Pb2NbTiO6 (P4/mmm), +3% uniaxial strain along [110] | MACE-MPA-0 (machine-learned potential) | average volume per atom 13 A^3/atom
Sc2AlInN4 (Pmm2), -2.4% biaxial strain in the (001) plane | PBEsol (remark: doubtful) | conduction-band effective mass 0.52 m0
half-Heusler BiCuMg | r2SCAN | average volume per atom 21 A^3/atom
CoCu (#221) | MACE-MPA-0 (machine-learned potential) | average volume per atom 12 A^3/atom
antimony(III) selenide (Sb2Se3) (#62), -0.75% (100) biaxial strain | PBE+D3(BJ) | a-axis length 11.76 Å | b-axis length 3.959 Å | lattice parameter c 11.23 Å | theoretical density 6.103 g/cc | mean distance to the closest neighbouring atom 2.693 Å | shortest center-to-vertex distance in the Sb coordination polyhedron 2.646 Å; vs measured: Sb2Se3 (orthorhombic, Pnma): a = 11.775, b = 3.975, c = 11.626 Å (300 K, Pnma setting, powder XRD, on the paper's own axes); unstrained Sb2Se3 (orthorhombic, Pnma): density 5.81 g/cm³ (298 K)
AlCoMnNb (#216), -1.5% (001) biaxial strain | LDA (remark: without LO-TO splitting) | top zone-centre optical mode 361 cm^-1
Ga3InO6 (#8), +1.5% (001) biaxial strain | GFN1-xTB (tight binding) | strain energy per atom 3.828 meV/atom | average in-plane normal stress (+ tensile, − compressive) 3.373 GPa
titanyl fluoride (TiOF2) (#123), P = 3 GPa | HSE06 | calculated E_gap 4.0 eV; vs measured: TiOF2 (cubic, Pm-3m) at ambient pressure: band gap 2.97 eV (powder, UV-Vis diffuse reflectance)